First-principles data

rutile GeO2, +1.5% equibiaxial strain in (001)
functional: GGA-PBEsol
elastic tensor component C33: 540.1 GPa
elastic tensor component C44: 130.8 GPa
strain energy per atom: 4.316 meV/atom
average of the two in-plane principal stresses (tension taken as positive): 4.843 GPa
Poisson's ratio from the Hill-averaged bulk and shear moduli: 0.240
polycrystalline longitudinal sound velocity: 7.794 km/s
measured: unstrained GeO2 (P42/mnm): C33 599.4 GPa (single crystal, ultrasonics), C44 161.5 GPa (single crystal, ultrasonics); unstrained GeO2 (rutile, P42/mnm): longitudinal speed of sound 8.56 km/s (293 K, Hill average of single-crystal elastic constants, ultrasonic pulse); unstrained GeO2 (tetragonal, P42/mnm): Poisson's ratio 0.26

zirconium palladium silicide ZrPd2Si2 (space group I4/mmm)
functional: GGA-PBEsol
elastic tensor component C33: 285.7 GPa
elastic tensor component C44: 66.72 GPa
Poisson's ratio from the Hill-averaged bulk and shear moduli: 0.344
polycrystalline longitudinal sound velocity: 5.799 km/s
polycrystalline shear wave velocity: 2.826 km/s
Debye temperature from elastic constants: 378.7 K